Simulation summary

According to r2SCAN+U, rhombohedral yttrium chromate(VI) (Y2Cr3O12) (R32, #155) has an average volume per atom of 19.7 Å³/atom.
At the r2SCAN+rVV10 level, tetragonal potassium hexachlororhenate (K2ReCl6) (P4/mmm, #123) shows a density ρ of 3.46 g/cm3, an E_compound − E_competing phases of 206 meV per atom, an E_coh of 3.40 eV atom⁻¹ and a Fermi-level density of states of 0.35 per eV per atom. Experimentally, K2ReCl6 (Fm-3m) has a density of 3.34 g/cm³.
At the r2SCAN+rVV10 level, CCuNb2 MAX phase shows a net spin moment of 0.00 μB/atom.
According to r2SCAN+rVV10, half-Heusler PdSnZr has a density ρ of 8.26 g/cm3, an E_compound − E_competing phases of -142 meV per atom and an E_coh of 5.50 eV atom⁻¹. In the lab, PdSnZr (F-43m) shows a density of 8.32 g/cm³ (AgAsMg type, powder, X-ray density).
At the DFT-r2SCAN level, half-Heusler GeIrTa shows a density ρ of 13.82 g/cm3, an E_compound − E_competing phases of -190 meV per atom and an E_coh of 7.02 eV atom⁻¹.
At the DFT-r2SCAN level, hexagonal CaH6KLa (P-6, #174) shows an average volume per atom of 13.9 Å³/atom.
At the r2SCAN+rVV10 level, Pt4Se3Cl2 (I-4m2) shows a net spin moment of 0.00 μB/atom.
At the DFT-r2SCAN level, T-yttrium tantalate (I4_1/a, #88) shows an enthalpy of formation of -3.55 eV atom⁻¹. Experiment gives YTaO4 (M' monoclinic, P2/c) a formation enthalpy of -2067 kJ/mol (powder, 298 K, oxide melt solution calorimetry with literature oxide enthalpies).